Simulation summary

CsTmO<sub>2</sub> (R-3m); OFR2; heat of formation -2.54 eV atom⁻¹
In3GaN3Sb (P3m1); r2SCAN+rVV10; heat of formation -0.13 eV atom⁻¹
Hf<sub>2</sub>Co<sub>3</sub>Si<sub>4</sub> (P-3m1); DFT-PBEsol; heat of formation -0.46 eV atom⁻¹
ZnGa<sub>2</sub>SnN<sub>4</sub> (Pm); PET-MAD-S 1.6 (machine-learned potential); heat of formation -0.36 eV atom⁻¹
CdSc2CSn (P4/mmm); BLYP; heat of formation -0.40 eV atom⁻¹
CdBe<sub>3</sub>S<sub>3</sub>Se (Pmm2); DFT (LDA); heat of formation -0.93 eV atom⁻¹
pyrite-type silica; r2SCAN+D3(BJ) (remark: doubtful: it includes the strain energy of another functional's geometry); heat of formation -2.48 eV atom⁻¹ [expt.: SiO2 (P3121): formation enthalpy -910.9 kJ/mol (298 K, Kubaschewski thermochemical tables)]
Ba<sub>2</sub>WAgO<sub>6</sub> (C2/m); DFT-HSE06 (remark: doubtful: it includes the strain energy of another functional's geometry); heat of formation -2.13 eV atom⁻¹
LaGdH<sub>2</sub>I<sub>4</sub> (C2/m); r2SCAN+D3(BJ); heat of formation -1.64 eV atom⁻¹
Sc7P3 (P63mc); PET-OMat-S (machine-learned potential); heat of formation -0.97 eV atom⁻¹
RuPt<sub>2</sub>AgAu<sub>4</sub> (R-3m); DFT-PBEsol; heat of formation 0.22 eV atom⁻¹
CdSnS<sub>2</sub> (Amm2); rVV10; heat of formation -0.50 eV atom⁻¹
BaTaO<sub>3</sub> (Pm-3m); DFT-r2SCAN; heat of formation -3.17 eV atom⁻¹
RhGa<sub>2</sub>Al<sub>6</sub> (P-62m); DFT-PBEsol; heat of formation -0.28 eV atom⁻¹
Ag<sub>5</sub>Si (Amm2); DFT-PBEsol; heat of formation 0.08 eV atom⁻¹
Ag<sub>7</sub>Cd (Fmmm); DFT-PBEsol; heat of formation -0.03 eV atom⁻¹